Simulation summary

DFT-PBEsol run on Ti3O2 (space group R-3c) finished: mean atomic volume = 11 Å3/atom
rev-vdW-DF2 run on SeTe3W2 (space group P3m1) finished: lattice constant a = 3.476 Å, lattice parameter c = 13.86 Å
PBE+D3 run on akimotoite (magnesium metasilicate), (10-11)-oriented surface, 8.0 Å film finished: VBM depth below vacuum = 5.5 eV
DFT-PBEsol run on dinickel boride (space group I4/mcm), neutral Va_B defect, 24-atom cell, B-rich finished: ΔEf = 1.5 eV
DFT-PBE run on N2TaW (space group P3m1), (11-20)-oriented surface, 7.7 Å film finished: DOS within ~0.2 eV of EF = 0.416 states/eV per atom
DFT-PBE run on Sb2SeTe2, neutral Sb-on-Se antisite in a sheet, 35-atom cell (remark: doubtful: the moment doesn't fit the electron count, so bands are partly filled on this k-mesh) finished: net magnetic moment of the simulation cell (spin only) = 0.709 Bohr magnetons, highest spin magnetic moment among all atomic sites = 0.035 Bohr magnetons
DFT (r2SCAN) run on MgGeBr6 (space group R3) finished: calculated Eg (direct) = 1.782 eV
DFT (r2SCAN) run on Co6Ge6Nb (space group P6/mmm), (10-11)-oriented surface, 3.7 Å film (remark: doubtful: it includes the strain energy of another functional's geometry) finished: surface energy σ = 1.6 J/m^2
DFT-PBEsol run on InN3Ti2 (space group P-3m1), (10-10)-oriented surface, 5.3 Å film finished: VBM depth below vacuum = 5.5 eV
r2SCAN+rVV10 run on cubic dirubidium selenide (remark: doubtful: it includes the strain energy of another functional's geometry) finished: E_f = -1.3 eV atom⁻¹
DFT (r2SCAN) run on Al4GaPSb4 (space group R3m), (11-20)-oriented surface, 8.5 Å film finished: VBM depth below vacuum = 5.1 eV
r2SCAN+SOC run on Al3CuNiPt (space group R3m), Zn_Al defect (next to 3 Al, 3 Cu, 3 Ni and 1 Pt), 1 in 12 finished: DOS within ~0.4 eV of EF = 0.490 states/eV per atom
DFT (LDA) run on Mg3S2Te2Zn (space group Cmm2) finished: calculated maximum gap around the Fermi energy = 1.378 eV, calculated occupied-unoccupied gap = 1.378 eV
rVV10 run on MoSTe (space group Cm), ultrathin sheet, 1 layer (remark: doubtful) finished: average electron effective mass = 0.91 m_e
SevenNet-0 (machine-learned potential) run on HfN5Ti4 (space group Immm), (001)-oriented surface, 22.9 Å film finished: surface energy σ = 2.5 J/m^2
DFT (r2SCAN) run on NiAs-type vanadium monophosphide (space group P63/mmc), (11-20)-oriented surface, 11.0 Å film finished: work function Φ = 4.5 eV
r2SCAN+rVV10 run on AlCu2GaSe4 (space group I-4), Sb_Se defect, 1 in 16 finished: calculated maximum gap around the Fermi energy = 0.813 eV, calculated occupied-unoccupied gap = 0.000 eV [measured: undoped CuAl0.5Ga0.5Se2 (alloy): band gap = 2.21 eV (single crystal, 10 K, from A exciton series, wavelength-modulated reflectivity)]
DFT-PBEsol run on alpha-LiFeO2-type lithium indate, (110)-oriented surface, 4.6 Å film finished: surface energy σ = 1.6 J/m^2
DFT-PBEsol run on hexagonal tripotassium antimonide finished: mean atomic volume = 42 Å3/atom [measured: volume = 42.02 Å³/atom (diffraction)]
DFT-PBE run on MgO3Zn2, (010) surface slab, about 15 Å thick ({110} on the underlying cubic axes), with Cd for the outermost Zn finished: average nearest-neighbor distance = 1.997 Å, separation of the outermost nuclei along the surface normal = 13.37 Å, first-neighbor distance from a substitutional site to the film's host atoms = 2.108 Å
DFT (LDA) run on nickel, (0001) surface slab, about 10 Å thick finished: DOS within ~0.2 eV of EF = 2.020 states/eV per atom, spin polarization around the Fermi energy = -82.36 %, highest spin magnetic moment among all atomic sites = 0.674 Bohr magnetons
PET-OMat-S+D3(BJ) (machine-learned potential) run on AlSbSe3 (space group P3m1), neutral Va_Se defect (next to 3 Sb), 35-atom cell, from the pure elements finished: ΔEf = 1.4 eV
r2SCANh run on InN4Sc2Y (space group I-4m2), under -0.75% of biaxial strain in the (001) plane finished: calculated maximum gap around the Fermi energy = 1.758 eV, calculated occupied-unoccupied gap = 1.758 eV
DFT (r2SCAN) run on O2PbSn (space group P4mm), ultrathin sheet, 3 layers (remark: doubtful) finished: conduction band minimum below the vacuum level = 5.5 eV